First-principles data

HSE06 predicts that InGa3P3Sb (space group P3m1) (remark: without LO-TO splitting) has a maximum zone-center phonon frequency (no LO-TO splitting) of 375 cm^-1.
HSEsol predicts that tetragonal AgCu<sub>3</sub>Cl<sub>4</sub> (space group I-42m) (-0.8% biaxial strain in the (001) plane) (remark: without LO-TO splitting) has a maximum zone-center phonon frequency (no LO-TO splitting) of 246 cm^-1.
PBEsol gives NaCl-type CaSe (remark: without LO-TO splitting) a maximum zone-center phonon frequency (no LO-TO splitting) of 183 cm^-1. When CaSe (Fm-3m) is measured, the highest zone-centre phonon is 168 cm⁻¹ (single crystal, infrared reflection).
GFN1-xTB (tight binding) predicts that 2H-NbS<sub>2</sub> (-1.2% biaxial strain in the (0001) plane) (remark: doubtful: it relaxed to a cell whose proportions differ from the given one's by over 8%; without LO-TO splitting) has a maximum zone-center phonon frequency (no LO-TO splitting) of 364 cm^-1. As measured, unstrained NbS2 (3-layer polytype, R3m) has a highest zone-centre phonon of 450 cm⁻¹ (Raman spectroscopy).
r2SCAN predicts that Fe3InSn2 (space group P6/mmm) (remark: not the ground state; doubtful; without LO-TO splitting) has a maximum zone-center phonon frequency (no LO-TO splitting) of 267 cm^-1.
MACE-MPA-0 (machine-learned potential) predicts that rutile NbO<sub>2</sub> (remark: without LO-TO splitting) has a maximum zone-center phonon frequency (no LO-TO splitting) of 534 cm^-1.
r2SCAN predicts that tetragonal ordered AlP<sub>0.2</sub>As<sub>0.8</sub> (space group I-4m2) (remark: without LO-TO splitting) has a maximum zone-center phonon frequency (no LO-TO splitting) of 439 cm^-1.
r2SCAN gives cubic antiperovskite Ca<sub>3</sub>GeO (space group Pm-3m) (+1.5% uniaxial strain along [001], other dimensions held) (remark: without LO-TO splitting) a maximum zone-center phonon frequency (no LO-TO splitting) of 346 cm^-1.
r2SCAN gives monoclinic Li<sub>2</sub>SrGeS<sub>2</sub>Se<sub>2</sub> (space group C2) (+1% biaxial strain in the (001) plane) (remark: without LO-TO splitting) a maximum zone-center phonon frequency (no LO-TO splitting) of 382 cm^-1.
r2SCAN predicts that BeTe (space group P42/mnm) (+2% uniaxial strain along [110], other dimensions held) (remark: without LO-TO splitting) has a maximum zone-center phonon frequency (no LO-TO splitting) of 494 cm^-1. In experiments on BeTe (F-43m), the highest zone-centre phonon is 461 cm⁻¹ (film, Raman scattering).
SevenNet-0 (machine-learned potential) predicts that tetragonal CuRbCs<sub>4</sub>O<sub>2</sub>Te (space group P4/mmm) (+1.12% shear strain between [110] and [001]) (remark: without LO-TO splitting) has a maximum zone-center phonon frequency (no LO-TO splitting) of 614 cm^-1.
r2SCAN predicts that tetragonal HfBaN<sub>2</sub> (space group P4/nmm) (remark: without LO-TO splitting) has a maximum zone-center phonon frequency (no LO-TO splitting) of 717 cm^-1.
PBEsol predicts that GaAlIn₂P₃As (space group Cm) (+1% (010) biaxial strain, out-of-plane dimension fixed) (remark: without LO-TO splitting) has a maximum zone-center phonon frequency (no LO-TO splitting) of 388 cm^-1.
r²SCAN+D3(BJ)-ATM gives SrCdO2 (space group Pnma) (remark: without LO-TO splitting) a maximum zone-center phonon frequency (no LO-TO splitting) of 549 cm^-1.
HSE06 predicts that MgAu2ZnAl (space group P3m1) (remark: without LO-TO splitting) has a maximum zone-center phonon frequency (no LO-TO splitting) of 307 cm^-1.
HSE06 predicts that orthorhombic CuIr<sub>2</sub>Y<sub>2</sub> (space group Immm) (remark: without LO-TO splitting) has a maximum zone-center phonon frequency (no LO-TO splitting) of 206 cm^-1.
PBEsol gives monoclinic Au<sub>2</sub>RbCsTe<sub>2</sub>Se<sub>4</sub> (space group C2) (-0.5% uniaxial strain along [100]) (remark: without LO-TO splitting) a maximum zone-center phonon frequency (no LO-TO splitting) of 231 cm^-1.
PET-OMAD-S (machine-learned potential) predicts that cubic TiTe<sub>2</sub> (space group Fd-3m) (remark: without LO-TO splitting) has a maximum zone-center phonon frequency (no LO-TO splitting) of 259 cm^-1.
r2SCAN predicts that orthorhombic PbSn<sub>2</sub>SiO<sub>8</sub> (space group Imm2) (remark: without LO-TO splitting) has a maximum zone-center phonon frequency (no LO-TO splitting) of 799 cm^-1.
PBEsol gives hexagonal KAs<sub>4</sub>O<sub>6</sub>I (space group P6/mmm) (remark: without LO-TO splitting) a maximum zone-center phonon frequency (no LO-TO splitting) of 768 cm^-1.
PBEsol gives O3-CoNaO<sub>2</sub> (space group R-3m) (remark: without LO-TO splitting) a maximum zone-center phonon frequency (no LO-TO splitting) of 578 cm^-1. As measured, it has a highest zone-centre phonon of 586 cm⁻¹ (powder, Raman scattering).
rVV10 gives rhombohedral CoI<sub>3</sub> (space group R-3) (at 6 GPa) (remark: without LO-TO splitting) a maximum zone-center phonon frequency (no LO-TO splitting) of 238 cm^-1.
HSE06 gives tetragonal Ga<sub>2</sub>Fe<sub>2</sub>YC (space group P4/mmm) (+3% biaxial strain in the (001) plane, other dimensions held) (remark: without LO-TO splitting) a maximum zone-center phonon frequency (no LO-TO splitting) of 453 cm^-1.
PET-MAD-S 1.6+D3(BJ) (machine-learned potential) gives NaHgBiS4 (space group I-4) (remark: without LO-TO splitting) a maximum zone-center phonon frequency (no LO-TO splitting) of 329 cm^-1.